When rhombohedral MgBeZn2Te4 (space group R3m) is calculated with PBEsol, the volume is 27.7 Å³ per atom. We ran r²SCAN+D3(BJ)-ATM on tetragonal Au2Ca2BiSb (space group P-4m2) and found that its volume is 26.2 Å³ per atom. When monoclinic AuCu2 (space group C2/m) is calculated with HSE06, the volume is 14.0 Å³ per atom. Measurements on BaAg2Ge2 (I4/mmm) find a volume of 22.42 Å³/atom (diffraction). We ran PBEsol on BaAg2Ge2 (space group I4/mmm) and found that its volume is 22.1 Å³ per atom. We ran PET-OMAD-S (machine-learned potential) on orthorhombic GaAl2As2Sb (space group Imm2) (+1.2% biaxial strain parallel to (010)) and found that its volume is 25.1 Å³ per atom. We ran PBEsol on orthorhombic NiAu2Cu (space group Pmmm) (remark: doubtful: it relaxed to a cell whose proportions differ from the given one's by over 8%) and found that its volume is 13.9 Å³ per atom. When triclinic GaBr2I (space group P-1) (at 8 gigapascals) is calculated with rVV10, the volume is 26.4 Å³ per atom. As measured, AgAlS2 (I-42d) at ambient pressure has a volume of 20.80 Å³/atom (diffraction). We ran r²SCAN on chalcopyrite silver thioaluminate (space group I-42d) (at 1 gigapascals) and found that its volume is 20.9 Å³ per atom. Measurements on MoCl3 (C2/m) find a volume of 22.22 Å³/atom (diffraction). We ran rVV10 on α-MoCl3 (space group C2/m) and found that its volume is 22.7 Å³ per atom. When orthorhombic Ba3Mn2O5 (space group Immm) is calculated with CHGNet 0.3.0 (machine-learned potential) (remark: not the ground state; doubtful: it relaxed to a cell whose proportions differ from the given one's by over 8%), the volume is 17.9 Å³ per atom. When monoclinic AgInSSe (space group Cc) is calculated with PET-OMAD-S (machine-learned potential), the volume is 25.5 Å³ per atom. When monoclinic Mg6S2Te3Se (space group Cm) is calculated with r²SCAN, the volume is 28.5 Å³ per atom. We ran HSE06 on orthorhombic WMo3 (space group Immm) and found that its volume is 15.5 Å³ per atom. We ran r²SCAN on Ga4PAs3 (space group R3m) and found that its volume is 22.1 Å³ per atom. When tetragonal Ba4Se3Te (space group I4/mmm) (-0.5% [110] uniaxial strain) is calculated with PET-MAD-S 1.6+D3(BJ) (machine-learned potential), the volume is 37.6 Å³ per atom. When Cr2InB2 (space group Cmmm) is calculated with HSE06, the volume is 10.5 Å³ per atom. When rhombohedral PbB2SnO6 (space group R-3) is calculated with LAK, the volume is 12.4 Å³ per atom. When YAsTe (space group P4/nmm) (at 1.5 GPa) is calculated with AM05, the volume is 23.8 Å³ per atom. When trigonal Ta2Sn2S7Se (space group P3m1) (+0.75% [11-20] uniaxial strain) is calculated with rVV10, the volume is 22.2 Å³ per atom. We ran HSE06 on hexagonal CrSnO2 (space group P6_3/mmc) (-0.75% biaxial strain parallel to (11-20)) and found that its volume is 13.1 Å³ per atom. We ran PBEsol on layered LiMoO2 (space group R-3m) (at 2 gigapascals) and found that its volume is 8.7 Å³ per atom. When orthorhombic Zr2CoSi2 (space group Immm) is calculated with HSE06, the volume is 15.6 Å³ per atom. Experimentally, Y2In (P63/mmc) has a volume of 28.26 Å³/atom (diffraction). When Y2In (space group P63/mmc) is calculated with HSE06, the volume is 28.6 Å³ per atom. When orthorhombic La3Tl2 (space group Immm) is calculated with r²SCAN, the volume is 33.2 Å³ per atom. When rhombohedral Pb4CdSTe4 (space group R-3m) (at 2 gigapascals) is calculated with CAM-B3LYP, the volume is 31.2 Å³ per atom. As measured, SrPo (Fm-3m) has a volume of 39.23 Å³/atom (diffraction). We ran optB88-vdW on cubic strontium polonide (space group Fm-3m) and found that its volume is 40.1 Å³ per atom. We ran r²SCAN on Cd3Mg2STe4 (space group R3m) and found that its volume is 32.4 Å³ per atom. We ran PET-OMat-S (machine-learned potential) on GeSi2N4 (space group Fd-3m) (at 2.5 GPa) and found that its volume is 8.9 Å³ per atom. When rhombohedral AlBAs2 (space group R3m) (at 15 gigapascals) is calculated with PBEsol, the volume is 15.8 Å³ per atom. When hexagonal thallium cobalt trichloride (space group P6_3/mmc) (-0.8% biaxial strain parallel to (10-10)) is calculated with PBEsol, the volume is 22.4 Å³ per atom. We ran vdW-DF3-opt1 on monoclinic AgZnInS3 (space group Cm) and found that its volume is 22.4 Å³ per atom. When unstrained WP2 (C2/m) is measured, the volume is 14.60 Å³/atom (diffraction). We ran HSE06 on alpha-tungsten diphosphide (-1.5% biaxial strain parallel to (100)) and found that its volume is 14.1 Å³ per atom.